Formula  Symmetry  System  Theory  Remark  Result  measured
PrSmThAl$_{4}$  Imm2  hydrogen interstitial (H$_\text{i}$)  DFT (r2SCAN)  4f moments left out  binding energy of an extra hydrogen atom to the host lattice 0.95 eV; relaxation volume Ω$_{rel}$ of an interstitial hydrogen atom -0.4 Å^3; net spin moment change of the simulation cell after inserting one hydrogen atom -0.98 μB  -
HfBaSi3O9  P-6c2  -  DFT (r2SCAN)  -  volume per atom 14.2 Å^3/atom  volume 14.20 Å³/atom (diffraction)
rubidium niobate (RbNbO$_{3}$)  R3m  -  the study of doping limits (r²SCAN, against HSE06's band edges)  -  p-type pinning level E$_{pin}$ − E$_{VBM}$ 1.19 eV; n-type doping limit (E$_{CBM}$ − E$_{F}$) -0.39 eV  -
Sr$_{2}$MnIrSi$_{2}$  P$\bar{4}$m2  -  r²SCAN, with faces that a learned potential relaxed and DFT didn't  -  E$_{f}$ (5 nm NP, from slabs relaxed by MLIP, not DFT) -0.442 eV per atom  -
garnet-type {Lu$_{11}$Y$_{1}$}[Sc$_{8}$](Al$_{12}$)O$_{48}$ doped with Ce  -  -  VASP (LDA)  -  energy of the emitted photon 2.654 eV; phonon-induced line width at 300 K 204 meV  -
YMgI5  P2/m  -  hybrid DFT (HSE06)  -  calculated smallest direct gap 2.39 eV  -
matlockite-type strontium fluoride iodide  -  -  vdW-DF3-opt2  -  total magnetic moment per atom 0.00 μB/atom  -
beryllium telluride (BeTe)  P6$_{3}$mc  -  hybrid DFT (HSE06)  -  calculated smallest direct gap 3.72 eV  BeTe (F-43m): smallest direct gap 4.1 eV (298 K)
La3ThN4  R3m  -  DFT (r2SCAN)  -  ΔH$_{f}$ -1.59 eV per atom  -
Pd2SmSi2  I4/mmm  -  DFT (r2SCAN)  -  ΔH$_{f}$ -0.98 eV per atom  -
UScSi  P4/nmm  (001) face  DFT (r2SCAN)  -  surface formation energy 1.08 J/m^2  -
In(SeO4)(OH)  P-1  gap: HSE06  the Bethe-Salpeter equation (on r²SCAN's bands, from HSE06's gap)  -  excitation energy of the lowest bright exciton (using the HSE06 band gap) 4.29 eV  -